| crystal | space group | system | theory | bulk modulus [GPa] | experiment |
|---|---|---|---|---|---|
| antifluorite Rb2Te | Fm-3m, no. 225 | -1% uniaxial strain along [001] | DFT (PBEsol) | 13 | - |
| Ta2VMoC2 | P3m1 | - | r2SCAN meta-GGA | 262 | - |
| hexagonal indium silver antimonide InAg2Sb | P-6m2, no. 187 | - | PET-MAD-S 1.6 (machine-learned potential) | 63 | - |
| IrO2 | P42/mnm | at 3 GPa | PET-OMAD-S (machine-learned potential) | 300 | - |
| wurtzite CdSe | P63mc | at 1 GPa | PET-OMAD-S (machine-learned potential) | 56 | CdSe (wurtzite, P63mc) at ambient pressure: bulk modulus 53 GPa |
| Mo2CSi | Pmm2 | - | DFT (PBEsol) | 251 | - |
| cubic Ba4SO3 | Pm-3m, no. 221 | - | DFT (PBEsol) | 63 | - |
| tetragonal lithium magnesium zinc arsenide Li2MgZnAs2 | P-4m2, no. 115 | - | PET-OMAD-S (machine-learned potential) | 53 | - |
| B2 YZn | Pm-3m | - | DFT (PBEsol) | 66 | bulk modulus 62 GPa |
| monoclinic ZrO2 | - | at 6 GPa | PET-OMAD-S (machine-learned potential) | 174 | ZrO2 (P21/c) at ambient pressure: bulk modulus 187 GPa (single crystal, average of single-crystal elastic constants from Brillouin scattering) |
| zinc-blende AlP | F-43m, no. 216 | +2% biaxial strain in the (001) plane | DFT (PBEsol) | 80 | unstrained AlP (F-43m): bulk modulus 95 GPa |
| α-GeTe | R3m, no. 160 | - | PET-OMAD-S (machine-learned potential) | 40 | bulk modulus 35 GPa (synchrotron powder XRD in a diamond anvil cell) |
| tetragonal Hf2ZrC2N | I4mm, no. 107 | - | PET-OMAD-S (machine-learned potential) | 234 | - |
| 2H-SiGe | - | - | DFT (PBEsol) | 82 | - |
| tetragonal Al2PAs | P-4m2, no. 115 | - | DFT (PBEsol) | 79 | - |
| tetragonal Na2HCl | P4/mmm, no. 123 | - | DFT (PBEsol) | 25 | - |